formula	symmetry	case	functional	remark	result	experimental value
Sn₄PtS₉Se	No. 156	neutral tin vacancy (site 3 of 4), 45-atom cell	HISS	-	calculated widest gap near the Fermi level 1.209 eV; calculated gap between filled and empty levels 1.209 eV	-
As₂SSe₂	No. 12	-	PBEsol+D3(BJ)	-	calculated widest gap near the Fermi level 0.510 eV; calculated gap between filled and empty levels 0.510 eV	As2SSe2 (amorphous): optical gap 1.62 eV (298 K, glass; edge at 15% transmission, 0.178 cm thick (absorption about 8 cm-1), optical transmission)
Hf2ZrSiC4	P3m1	B substituting for Si, 1 in 4	DD-RSH-CAM	-	calculated widest gap near the Fermi level 0.637 eV; calculated gap between filled and empty levels 0.637 eV; net spin moment of the cell 1 μB; largest spin moment on one atom 0.349 μB	-
Y₂LuScO₆	No. 187	chlorine substituting for oxygen (next to 3 Lu), 1 in 18	r2SCANh	doubtful	calculated widest gap near the Fermi level 3.990 eV; net spin moment of the cell 0.000 μB; largest spin moment on one atom 0.029 μB	-
alpha-NbO2	I41/a	neutral O vacancy (site 3 of 4), 48-atom cell	DD-RSH-CAM	-	calculated widest gap near the Fermi level 1.286 eV; calculated gap between filled and empty levels 1.286 eV	undoped NbO2 (I41/a): band gap 0.88 eV
TaO2F	Imma	Nb substituting for Ta, 1 in 8	PBEsol0	-	calculated widest gap near the Fermi level 4.698 eV; calculated gap between filled and empty levels 4.698 eV	undoped TaO2F (Pm-3m): optical gap 4.1 eV (powder, diffuse reflectance)
SnSiGe₂	No. 115	lead substituting for silicon (site 2 of 2), 1 in 6	HISS	-	calculated widest gap near the Fermi level 0.603 eV; calculated gap between filled and empty levels 0.603 eV	-
trirutile-type MgBi₂O₆	-	chlorine substituting for oxygen (site 2 of 2), 1 in 24	HSE06 hybrid DFT	-	calculated widest gap near the Fermi level 0.543 eV; calculated gap between filled and empty levels 0.000 eV	undoped MgBi2O6 (trirutile, P42/mnm): band gap 1.66 eV (powder, UV-Vis diffuse reflectance)
Na₂GaI₃	No. 12	chlorine substituting for iodine (site 1 of 2), 1 in 15	RS-DDH	-	calculated widest gap near the Fermi level 4.015 eV; calculated gap between filled and empty levels 4.015 eV	-
In₂MnZnF₆	No. 225	aluminum substituting for zinc, 1 in 4	r2SCAN+rVV10	doubtful: the moment doesn't fit the electron count, so bands are partly filled on this k-mesh	calculated widest gap near the Fermi level 2.386 eV; calculated gap between filled and empty levels 0.000 eV	-
orthorhombic perovskite SrZrO₃	No. 62	-	r2SCAN+D3(BJ)	-	calculated widest gap near the Fermi level 4.310 eV; calculated gap between filled and empty levels 4.310 eV	-
KAgF₆	No. 166	mercury substituting for silver, 1 in 4	DSH	doubtful	calculated widest gap near the Fermi level 2.520 eV	-
CaVF5	C2/c	-	HSE06 hybrid DFT	-	calculated widest gap near the Fermi level 3.429 eV; calculated gap between filled and empty levels 3.429 eV; largest spin moment on one atom 1.631 μB	-
CdZn₃S₂Se₂	No. 38	arsenic substituting for sulfur (next to 2 Cd and 2 Zn), 12.5% As	DFT (PBEsol)	-	calculated widest gap near the Fermi level 0.727 eV; calculated gap between filled and empty levels 0.000 eV	-
tetragonal perovskite SnTiO₃	-	copper substituting for tin, 1 in 8	DFT (PBEsol)	doubtful	calculated widest gap near the Fermi level 0.552 eV	undoped SnTiO3 (R-3): band gap 1.82 eV (powder, diffuse reflectance)
MnS₂O₆F₂	No. 147	neutral fluorine vacancy, 33-atom cell	DD-r2SCANH	doubtful	calculated widest gap near the Fermi level 4.931 eV	-